barium tetrafluorostannate [Cmcm, No. 63] / DFT (r2SCAN) / E$_{form}$: -3.25 eV atom⁻¹
C3H7N3O5 [C2/c] / r²SCAN+rVV10 / E$_{form}$: -0.83 eV atom⁻¹
MnCoPt2 [P4/mmm] / DFT (r2SCAN) / E$_{form}$: -0.43 eV atom⁻¹
ordered Cs$_{0.5}$Rb$_{1.5}$Se [Pmc2$_{1}$] / r²SCAN+rVV10 / E$_{form}$: -1.29 eV atom⁻¹
Ba2Ir3As4 [Fmmm] / DFT (r2SCAN) / E$_{form}$: -0.73 eV atom⁻¹
DyNiSb [F-43m] / DFT (r2SCAN) / E$_{form}$: -1.02 eV atom⁻¹
ordered Rb$_{0.8}$K$_{0.2}$F [I4/m] / DFT (r2SCAN) / E$_{form}$: -2.88 eV atom⁻¹
CeNi$_{9}$In$_{2}$ [P4/mbm] / DFT (r2SCAN) / E$_{form}$: -0.20 eV atom⁻¹
ScCoSi$_{2}$ [Pnma] / DFT (r2SCAN) / E$_{form}$: -0.68 eV atom⁻¹
Pb$_{2}$TiGeO$_{6}$ [P4mm] / DFT (r2SCAN) / E$_{form}$: -2.04 eV atom⁻¹
La$_{3}$PdGe$_{2}$ [Pnma] / DFT (r2SCAN) / E$_{form}$: -0.96 eV atom⁻¹
Sr2Rh2Zn15 [R-3m] / DFT (r2SCAN) / E$_{form}$: -0.26 eV atom⁻¹
CsCaFe$_{2}$Cl$_{8}$ [C2/m] / r²SCAN+U+rVV10 / E$_{form}$: -1.67 eV atom⁻¹
Sc2RhAl8 [P4/mmm] / DFT (r2SCAN) / E$_{form}$: -0.60 eV atom⁻¹
ordered Mg$_{1.5}$Zn$_{4.5}$Cu [Immm] / DFT (r2SCAN) / E$_{form}$: -0.08 eV atom⁻¹
TiAuGa [Cmcm] / DFT (r2SCAN) / E$_{form}$: -0.42 eV atom⁻¹
MoFeAs$_{2}$ [Pmc2$_{1}$] / DFT (r2SCAN) / E$_{form}$: -0.15 eV atom⁻¹
PdSi$_{4}$P$_{4}$ [P1] / DFT (r2SCAN) / E$_{form}$: -0.22 eV atom⁻¹
K3Y3ThTe8 [R-3m] / r²SCAN+rVV10 / E$_{form}$: -1.60 eV atom⁻¹
Y$_{6}$BiS$_{4}$ [Cmcm] / DFT (r2SCAN) / E$_{form}$: -1.85 eV atom⁻¹
Ni$_{2}$TiGa [P6$_{3}$/mmc] / DFT (r2SCAN) / E$_{form}$: -0.52 eV atom⁻¹; vs expt.: Ni2TiGa (Fm-3m): formation enthalpy -170 kJ/mol (298 K, direct reaction calorimetry)
Ca7H12Br2 [P-6] / DFT (r2SCAN) / E$_{form}$: -0.91 eV atom⁻¹
ZrNi$_{2}$Zn$_{3}$ [P6/mmm] / DFT (r2SCAN) / E$_{form}$: -0.36 eV atom⁻¹
SrGeS$_{2}$ [C2/m] / r²SCAN+rVV10 / E$_{form}$: -1.35 eV atom⁻¹
Fe5Ni6Cu [Cmmm] / DFT (r2SCAN) / E$_{form}$: -0.07 eV atom⁻¹
V$_{4}$CrRh [Cmmm] / DFT (r2SCAN) / E$_{form}$: -0.21 eV atom⁻¹
K2TlAsCl6 [R3] / r²SCAN+rVV10 / E$_{form}$: -1.48 eV atom⁻¹
Y$_{2}$AgZn$_{3}$Al$_{4}$ [P$\bar{4}$m2] / DFT (r2SCAN) / E$_{form}$: -0.41 eV atom⁻¹
Ni$_{5}$IrPt$_{6}$ [Immm] / DFT (r2SCAN) / E$_{form}$: -0.08 eV atom⁻¹
In$_{4}$SbS$_{8}$ [Cm] / r²SCAN+rVV10 / E$_{form}$: -0.54 eV atom⁻¹
CaU$_{3}$P$_{4}$ [Cmmm] / DFT (r2SCAN) / E$_{form}$: -1.35 eV atom⁻¹
LiEuPS$_{4}$ [I4$_{1}$/acd] / DFT (r2SCAN) / E$_{form}$: -1.29 eV atom⁻¹